Simulation summary

LaNi2Si [R-3m]; PBEsol; energy of formation -0.67 eV per atom
(010) N4 Nb1 Ti1 Zr2 surface [C2/m, No. 12], 4.7 Å film; PBE; density of states within about 0.2 eV of the Fermi level 0.591 states/eV per atom
zinc aluminate spinel [Fd-3m, No. 227], neutral Zn vacancy defect (v_Zn), 28-atom cell, from the pure elements; PET-OMat-S+D3(BJ) (machine-learned potential); defect formation energy 6.48 eV
Ge2Si5 [R3m], Al substituting for Si (site 4 of 10), 1 in 30; PBEsol (remark: doubtful); substitution energy 0.62 eV
ordered In0.5Ga0.25Al0.25As0.5P0.5 [P1, No. 1], Sn on the In site (Sn_In) (site 1 of 4), 1 in 8; PBE; computed widest gap near the Fermi level 0.549 eV; computed gap between filled and empty levels 0.000 eV
brownmillerite barium indate, neutral In vacancy defect (v_In) (6-fold site), 36-atom cell, from the pure elements; SevenNet-l3i5 (machine-learned potential); defect formation energy 6.40 eV
B1 In1 P2 [R3m, No. 160], Ge on the P site (Ge_P) (4-fold site), 1 in 14; PET-MAD-S 1.6 (machine-learned potential); substitution energy 1.50 eV
Pd1 Si2 Ti1 [P21/m, No. 11]; PET-OMat-S (machine-learned potential); shear modulus (Hill average) 41.39 GPa; Young's modulus (Hill average) 112.9 GPa
tungsten disulfide [P63/mmc, No. 194], sheet, 1 layer; PET-OMat-S+D3(BJ) (machine-learned potential); cleavage energy 0.52 J/m²
Sb2SeTe2 [Cm]; PBE (remark: doubtful: the gap is so narrow that the bands may be inverted); mean electron mass 0.38 electron masses
(110) zircon-type lutetium phosphate surface, 4.8 Å film; HSE06@PBE; computed band gap 6.10 eV [measured: bulk LuPO4 (I41/amd): optical gap 8.6 eV (host exciton creation energy)]
iron indium sulfide [I41/amd, No. 141], Cl on the S site (Cl_S), 1 in 16; HSE06; net spin moment of the cell 15.16 μB; largest spin moment on one atom 3.330 μB
H4MnO2Cl2 [C2/m]; RPBE; net moment 0.56 μB per atom
PdNiGeSi [Pmn21]; PET-OMat-S (machine-learned potential) (remark: without LO-TO splitting); top optical phonon 327 cm⁻¹
Sn1 Te2 Zn1 [R3m, No. 160], Hg on the Zn site (Hg_Zn), 1 in 7; PBE+D3(BJ); substitution energy 0.58 eV
Pt2 S4 Se2 Zr1, sheet; PBE; electron affinity 4.75 eV
(11-20) Cr2 Sb1 Te1 surface [P-6m2, No. 187], 4.0 Å film; r2SCAN; density of states within about 0.2 eV of the Fermi level 0.357 states/eV per atom; spin polarisation near the Fermi level 100 %; largest spin moment on one atom 3.698 μB
(100) As1 Be1 Li1 surface [P4/nmm, No. 129], 11.3 Å film; r2SCAN+D3(BJ); ionization potential 4.38 eV
Sn2S3Se [Pmc21]; PBE+D3(BJ); computed smallest direct gap 0.863 eV
(110) Co1 Cu1 Pt2 surface [Pmmm, No. 47], 6.5 Å film; r2SCAN (remark: doubtful); spin polarisation near the Fermi level -44.34 %
1T-tin disulfide, sheet, 1 layer; r2SCAN+D3(BJ); mean electron mass 0.38 electron masses
rhombohedral bismuth selenide; PBE+D3(BJ); elastic constant C44 29.11 GPa; Poisson's ratio (Hill average) 0.247
Al1 B2 Re2 [Cmmm, No. 65], neutral C at an interstitial site (C_i), 25-atom cell, from the pure elements; PBEsol; defect formation energy 3.15 eV
3C-SiC [F-43m], (110) surface, 13.9 Å film, hydrogen-capped; PBE; electron affinity 3.38 eV
(110) lithium metasilicate surface [Cmc21, No. 36], 13.7 Å film; HSE06@PBE; electron affinity 1.93 eV
Cd12 S9 Se1 Te2 [P31m, No. 157]; Stillinger-Weber (force field); volume 26.4 Å³ per atom
CdHgSTe [R3m], (11-20) surface, 8.7 Å film; PBE; electron affinity 4.40 eV
(100) In1 N6 Sc5 surface [C2/m, No. 12], 6.8 Å film; PBEsol; surface energy 1.37 J/m²
ordered InP0.5Sb0.5 [P-4m2, No. 115], neutral In-on-P antisite (In_P), 32-atom cell; LDA; computed gap between filled and empty levels 0.000 eV
Ge2N2O [Cmc21], (010) surface, 5.8 Å film; MACE-MPA-0+D3(BJ) (machine-learned potential); surface energy 1.64 J/m²
Br1 Cu3 I2 [Imm2, No. 44]; PBE; lattice constant a 4.233 Å; lattice constant b 12.67 Å; lattice constant c 5.938 Å; density 5.466 g/cm³; mean distance to the nearest neighbour 2.551 Å; shortest distance between two atoms 2.517 Å
B1 Co1 Re1, (100) film, about 8 Å thick; PBE; work function 5.29 eV